Calculated properties

Within SevenNet-0 (machine-learned potential), Mg$_2$Ni$_2$Sn (P4/mbm) is found to have a volume of 16.6 Å³ per atom.
Bi$_2$O$_2$Se (I4/mmm) (ε$_{biax}$ = +2.4% in the (110) plane) was studied in PBEsol, where its volume equals 18.9 Å³ per atom. In experiments on unstrained Bi2O2Se (I4/mmm), the volume is 18.49 Å³/atom (diffraction).
In$_8$S$_2$Se$_3$Te$_3$ (P3m1) (-1.2% strain applied along the [1$\bar{1}$00] axis) was studied in PBE+D3(BJ), where its volume equals 30.6 Å³ per atom.
Within MACE-MPA-0 (machine-learned potential), LaSb$_2$ (Cmce) is found to have a volume of 31.0 Å³ per atom.